First-principles data

When AgCdCu [Imma] is calculated with PET-MAD-S 1.6 (machine-learned potential) (remark: without LO-TO splitting), the maximum zone-center phonon frequency (no LO-TO splitting) is 272 1/cm.
We ran GGA-PBEsol on ordered Ta0.5Nb0.5C [P-6m2] (in the TaNbN2 lattice) and found that its lowest ω_opt(Γ) (< 0 if imaginary) is 152.6 1/cm.
We ran optB88-vdW on CdMg2Te6W [Imm2] (remark: doubtful) and found that its DOS near EF (about ±0.2 eV) is 0.190 states/eV per atom.
In the lab, MgO (Fm-3m) at ambient pressure shows a density of 3.58 g/cm³ (Irtran 5). In the lab, MgO (rock salt, Fm-3m) at ambient pressure shows a = 4.2 Å (powder XRD). We ran r²SCAN on MgO [Fm-3m] (at 1.5 GPa) and found that its a is 4.183 Å, its crystallographic density Dx is 3.656 g/cm³, its ⟨dNN⟩ is 2.092 Å, its minimum distance from O to its nearest neighbors is 2.092 Å, its longest O bond length in the first coordination shell is 2.092 Å and its volume change is -0.812 %.